{"compound": "Li2AgP", "space_group": "P63/mmc", "system": "at 4.5 GPa", "method": "MACE-MPA-0 (machine-learned potential)", "volume [Å³ per atom]": 15}
{"compound": "B₂AlAs₃", "space_group": "Imm2", "method": "vdW-DF", "volume [Å³ per atom]": 18}
{"compound": "delafossite CuRhO2", "space_group": "R-3m", "system": "+2.4% biaxial strain in the (0001) plane", "experiment": "unstrained CuRhO2 (R-3m): volume = 11.71 Å³/atom (diffraction)", "method": "GGA-PBE", "volume [Å³ per atom]": 12}
{"compound": "cubic perovskite BaMoO₃", "space_group": "Pm-3m", "method": "PET-MAD-S 1.6 (machine-learned potential)", "volume [Å³ per atom]": 13}
{"compound": "CaCu2Si2", "space_group": "I4/mmm", "experiment": "volume = 16.32 Å³/atom (diffraction)", "method": "GGA-PBE", "volume [Å³ per atom]": 17}
{"compound": "fluorite TiO2", "space_group": "Fm-3m", "experiment": "TiO2 (P42/mnm): volume = 10.41 Å³/atom (diffraction)", "method": "GGA-PBEsol", "volume [Å³ per atom]": 9}
{"compound": "lanthanum scandium aluminum oxide La₂ScAl₃O₉", "space_group": "P-3m1", "method": "r²SCAN", "volume [Å³ per atom]": 10}
{"compound": "TiSi3O8", "space_group": "R3m", "system": "-1.5% uniaxial strain along [1-100]", "method": "GGA-PBEsol", "volume [Å³ per atom]": 19}
{"compound": "GeScBiTe4", "space_group": "Cccm", "method": "GGA-PBEsol", "volume [Å³ per atom]": 30}
{"compound": "HfNbO4", "space_group": "I-4m2", "method": "GGA-PBE", "volume [Å³ per atom]": 14}
{"compound": "lanthanum hexaboride", "space_group": "Pm-3m", "system": "P = 4 GPa", "experiment": "LaB6 (Pm-3m) at ambient pressure: volume = 10.26 Å³/atom (diffraction)", "method": "DFT-LDA", "volume [Å³ per atom]": 10}
{"compound": "Cd₂Hg₂S₃Te", "space_group": "P3m1", "method": "PBE+D3(BJ)", "volume [Å³ per atom]": 28}
{"compound": "tungsten diphosphide", "space_group": "C2/m", "experiment": "volume = 14.60 Å³/atom (diffraction)", "method": "SevenNet-0 (machine-learned potential)", "volume [Å³ per atom]": 15}
{"compound": "scandium monotelluride", "space_group": "P6₃/mmc", "system": "+3% [0001] uniaxial strain", "experiment": "unstrained ScTe (P63/mmc): volume = 24.71 Å³/atom (293 K, diffraction)", "method": "AM05", "volume [Å³ per atom]": 25}
{"compound": "TaWMo₂ intermetallic", "space_group": "P2/m", "system": "under biaxial strain of -2% in the (001) plane", "method": "r²SCAN", "volume [Å³ per atom]": 16}
{"compound": "Pb₃C₂Ge", "space_group": "P3m1", "method": "GGA-PBEsol", "volume [Å³ per atom]": 22}
{"compound": "Sn₂GeSi", "space_group": "Pm", "method": "MACE-MPA-0 (machine-learned potential)", "volume [Å³ per atom]": 28}
{"compound": "ScBa2NbO6", "space_group": "P4/mmm", "method": "GGA-PBEsol", "volume [Å³ per atom]": 14}
{"compound": "TaMoS2Se2", "space_group": "P3m1", "method": "PBE+D3(BJ)", "volume [Å³ per atom]": 19}
{"compound": "tin germanide SnGe₁₅", "space_group": "P3m1", "method": "r²SCAN", "volume [Å³ per atom]": 24}
{"compound": "indium aluminum phosphide InAlP₂", "space_group": "P-4m2", "system": "-1% [001] uniaxial strain", "method": "GGA-PBE", "volume [Å³ per atom]": 23}
{"compound": "strontium manganese fluoride SrMnF₅", "space_group": "P2₁2₁2₁", "method": "PBE+U", "volume [Å³ per atom]": 15}
{"compound": "hexagonal sodium antimonide", "system": "under biaxial strain of +2.4% in the (11-20) plane", "experiment": "unstrained Na3Sb (P63/mmc): volume = 29.48 Å³/atom (diffraction)", "method": "SevenNet-l3i5 (machine-learned potential)", "volume [Å³ per atom]": 31}
{"compound": "pyrochlore lutetium titanate", "system": "P = 2 GPa", "method": "GGA-PBEsol", "volume [Å³ per atom]": 11}